γ-Ti3O5 (C2/c) | r2SCAN+U | shear modulus: 87 GPa | Young's modulus: 227 GPa
beta-GaAlO3, temperature: 300, grain: 20 | Boltzmann equation in PET-MAD, on a structure that the potential relaxed and DFT didn't | mean lattice thermal conductivity in grains of 20 nm at 300 K by the Boltzmann equation in a learned potential: 7.95 W/(m K)
Bi2CoMnO6 (C2/c) | Boltzmann equation in the hybrid HSE06 | share of the lattice thermal conductivity that is tunnelling between modes at 300 K by the Boltzmann equation in HSE06: 20.91 % | mean width of the phonons, as a share of their frequency, at 300 K by the Boltzmann equation in HSE06: 3.62 %
Ba2Sr2P2O (I4/mmm) | r2SCAN+rVV10 | bulk modulus: 52 GPa
HgCdTe2 (P-4m2) | r2SCAN+rVV10 | shear modulus: 13 GPa | Young's modulus: 36 GPa
Zr8N7 (Fm-3m), spin-orbit: if heavy | r2SCAN | resistivity at 300 K of a square wire 8 nm wide in r2SCAN, with any correction for spin-orbit coupling: 69.1 μΩ cm
Sc2ZnB6 (P6/mmm) | r2SCAN | shear modulus: 159 GPa | Young's modulus: 373 GPa
BeInAlS4 (I-4) | r2SCAN | volume: 21 Å³ per atom
InPa3N6 (Cmc21) | r2SCANh | net moment: 0.0 μB per atom
Hf(SO4)2 (P-3m1) | HSE06 | theoretical band gap: 6.2 eV
cubic BAs (F-43m) | HSE06 | volume: 14 Å³ per atom [measured: volume 13.63 Å³/atom (diffraction)]
Pt2MoO4 (C2/c) | r2SCAN, harmonic | lowest optical phonon at Γ (negative if imaginary) by r2SCAN: 77 cm⁻¹ | highest phonon at Γ without the LO shift by r2SCAN: 879 cm⁻¹ | lowest phonon among the waves that double the cell (negative if imaginary) by r2SCAN: 45 cm⁻¹ | most imaginary phonon (negative, or 0 if there is none) by r2SCAN: 0 cm⁻¹ | top of the phonon spectrum by r2SCAN: 899 cm⁻¹ | mean phonon frequency by r2SCAN: 365 cm⁻¹